DFT results

crystal  space group  functional  volume [Å³/atom]  experimental value
AlHAsO₄(OH)  Cm, #8  r²SCAN+rVV10  8.5  -
Mn₂GeO₄  Fddd, #70  r²SCAN+U  12.0  -
Co₃TiO₆ (cobalt titanium oxide)  R3, #146  r²SCAN+U  9.9  -
Ce3PuO8  Cmmm  r2SCAN  13.3  -
KMgPO₄  I4̄, #82  r2SCAN  15.5  -
RhPtBi₃Te (rhodium platinum bismuth telluride)  P2₁, #4  r2SCAN  24.7  -
KCr5O2N4  P-3m1  r2SCAN  9.9  -
Rb₂CrF₆ (rubidium chromium fluoride)  P3̄m1, #164  PBE  17.0  Rb2CrF6 (Fm-3m): volume = 17.20 Å³/atom (diffraction)
intermetallic Au₂InGa₂  P6₃/mmc, #194  r2SCAN  20.2  -
MnPd₂F₆ (manganese palladium fluoride)  P4₂/mnm, #136  r²SCAN+U  13.7  -
NaMn3O6  Cmcm  r²SCAN+rVV10  12.0  -
V₃CoB₄ (vanadium cobalt boride)  Immm, #71  PBE  9.6  -
CeNb2O6  Pnma  r²SCAN+U  13.0  -
Na₂CoS₂ (sodium cobalt sulfide)  Ibam, #72  HSE06  20.9  -
YbBi₂O₄I  P4/mmm, #123  r2SCAN  18.2  volume = 17.92 Å³/atom (diffraction)
NaVO₃ (sodium vanadium oxide)  R3̄, #148  r2SCAN  11.3  NaVO3 (Cc): volume = 13.74 Å³/atom (diffraction)
PbCuO₂Br  Cmcm, #63  r²SCANh  19.0  -
intermetallic HfNiAl₄  Cmcm, #63  PBE  16.0  -
pyrite-type MgTe₂  -  r2SCAN  29.6  volume = 28.89 Å³/atom (diffraction)
Li₂ThTeO₆  P2₁, #4  r2SCAN  12.8  -
RbBiMgPdO₆  P312, #149  r²SCAN+rVV10  17.1  -
Na₂Fe₂F₁₃ (sodium iron fluoride)  P1̄, #2  r2SCAN  13.1  -
ZrRe₄Si₂ (zirconium rhenium silicide)  Cmmm, #65  r2SCAN  15.8  -
MgBe(BH₄)₄  P4̄, #81  r2SCAN  7.2  -